Simulation summary

rev-vdW-DF2 run on tetragonal zircon BiO₄V (I4₁/amd, No. 141) finished: incompressibility = 118 GPa [experiment: BiO4V (C2/c): bulk modulus = 150 GPa]
optB86b-vdW run on forsterite (Mg2SiO4) (Pnma) finished: incompressibility = 124 GPa [experiment: bulk modulus = 127 GPa (olivine, 300 K)]
optB86b-vdW run on CaB6 (Pm-3m) finished: incompressibility = 152 GPa [experiment: bulk modulus = 170 GPa (powder, synchrotron XRD in a diamond anvil cell at room temperature)]
revPBE run on CaGeO₃ perovskite (Pnma, No. 62) finished: incompressibility = 154 GPa [experiment: bulk modulus = 194 GPa (orthorhombic perovskite, single crystal, high-pressure single-crystal X-ray diffraction)]